DFT results

With HSE06@PBE, we obtain for a 2D form of BiSb3Se4Te2 a theoretical band gap of 1.28 eV.
With GGA-PBE, we obtain for trigonal Cd6SSe5 (space group P3m1) (+3.38% shear strain between [0001] and [11-20]) a theoretical band gap of 0.54 eV.
Calculations on trigonal arsenic(III) iodide (AsI3) (space group P-31m) with rev-vdW-DF2 yield a theoretical band gap of 1.78 eV. Experimentally, AsI3 (R-3) has a band gap of 2.54 eV (single crystal, linear extrapolation to 0 K).
With WC, we obtain for cubic Mn3AlC (space group Pm-3m) (no spin) a theoretical band gap of 0.00 eV.
With GGA-PBEsol, we obtain for hexagonal MgZn2O3 (space group P63mc) (at 3 GPa) a theoretical band gap of 1.34 eV. Experiment gives MgZn2O3 (alloy, P63mc) a band gap of 3.99 eV (film, optical transmission).
Calculations on orthorhombic PdFe2 (space group Immm) with WC yield a theoretical band gap of 0.00 eV.
With GGA-PBEsol, we obtain for trigonal CaH12O6I2 (space group P321) a theoretical band gap of 3.31 eV.
With LDA, we obtain for B2 YZn (space group Pm-3m) a theoretical band gap of 0.00 eV. Experiment gives it a band gap of 0 eV (a metal, no gap).
With GGA-PBE, we obtain for cubic MnPtGa (space group F-43m) (remark: not the ground state) a theoretical band gap of 0.00 eV.
With HSE06@PBE, we obtain for GeSiC2 (space group P3m1) (on the lattice of SnSiC2) a theoretical band gap of 2.29 eV.
With r²SCANh, we obtain for Al2AsSb (space group P3m1) a theoretical band gap of 1.47 eV.
With HSE, we obtain for tetragonal Li6SnWS8 (space group P-42m) (remark: doubtful: the step to a band edge, which was taken from another method's bands, may not hold here) a theoretical band gap of 0.69 eV.
With GGA-PBE, we obtain for monoclinic Nb3W3C2N4 (space group Cm) (+0.75% biaxial strain in the (001) plane) a theoretical band gap of 0.00 eV.
With PBE0@PBE, we obtain for trigonal ordered Mg0.25Cd0.25Zn0.5S (space group P3m1) (-3% uniaxial strain along [0001]) a theoretical band gap of 3.57 eV.
With rSCAN, we obtain for rhombohedral ordered Hf0.6Ti0.4N (space group R-3m) a theoretical band gap of 0.00 eV.
Calculations on tetragonal Ba3ZrHf2O9 (space group P4/mmm) with HSE yield a theoretical band gap of 4.81 eV.